ZrTiSi4 [F222] | PBEsol | average volume per atom 15 Å³ per atom
orthorhombic ZnNa₂Br₄ [No. 62], -2.25% equibiaxial strain in (001) | PBEsol | average volume per atom 29 Å³ per atom; vs lab value: unstrained ZnNa2Br4 (Pnma): volume = 29.81 Å³/atom (diffraction)
rock-salt KCl | r2SCAN | average volume per atom 31 Å³ per atom; vs lab value: volume = 31.08 Å³/atom (298 K, diffraction)
trigonal Ge₅Si₇ [No. 156] | PET-OMAD-S (machine-learned potential) | average volume per atom 21 Å³ per atom
TaNiAl2 [I-4m2], +2% uniaxial strain along [110] | LDA | average volume per atom 14 Å³ per atom
cubic Au₂Ni₆Eu₃ [No. 229] | PBE+U | average volume per atom 18 Å³ per atom
monoclinic V₂ZnO₆ [No. 5], P = 15 GPa | r2SCAN | average volume per atom 10 Å³ per atom; vs lab value: V2ZnO6 (C2) at ambient pressure: volume = 11.07 Å³/atom (diffraction)
tetragonal ZnCdSe₂ [No. 115] | rev-vdW-DF2 | average volume per atom 26 Å³ per atom
monoclinic Hf₃CN₂ [No. 12], C2/m site ordering, fraction of unlike pairs = 44% | SevenNet-0 (machine-learned potential) | average volume per atom 12 Å³ per atom
Cd2HfZrO6 [P4/mmm] | PBE | average volume per atom 14 Å³ per atom
TlAlCl4 [I4/mcm] | r2SCAN | average volume per atom 26 Å³ per atom
half-Heusler YNiBi [F-43m] | PBE | average volume per atom 23 Å³ per atom
trigonal Ga₄SeS₃ [No. 156] | PBE+D3(BJ) | average volume per atom 22 Å³ per atom
orthorhombic Ag₃Co [No. 25] | EAM (force field) | average volume per atom 16 Å³ per atom
tetragonal ZrHf₄C₅ [No. 139], -1.5% equibiaxial strain in (001) | PBE | average volume per atom 12 Å³ per atom
trigonal GaIn₂Sb₃ [No. 156], [0001] axis strained uniaxially by -1% | PBEsol | average volume per atom 32 Å³ per atom
tetragonal SnTiSr₂O₆ [No. 123], P = 2.5 GPa | rigid-ion Morse (force field) | average volume per atom 13 Å³ per atom
SnSi6Ge7 [C2], -1% biaxial strain in the (100) plane | PBEsol | average volume per atom 22 Å³ per atom
Ag [Fm-3m], -1% uniaxial strain along [001] | SCC-DFTB (tight binding) | average volume per atom 19 Å³ per atom; vs lab value: unstrained Ag (Fm-3m): volume = 16.87 Å³/atom (diffraction)
rutile TaO2 [P42/mnm] | PBEsol | average volume per atom 12 Å³ per atom; vs lab value: TaO2 (I41/a): volume = 11.31 Å³/atom (diffraction)
monoclinic GeC₃O₈ [No. 5], [100] axis strained uniaxially by +3% | CHGNet 0.3.0+D3(BJ) (machine-learned potential) | average volume per atom 9 Å³ per atom
ScSbSeTe2 [Imm2] | r2SCAN | average volume per atom 29 Å³ per atom
Sc3InN4 [P4/mmm] | PBEsol | average volume per atom 12 Å³ per atom
tetragonal Y₂AgGe₂ [No. 127] | PBE | average volume per atom 22 Å³ per atom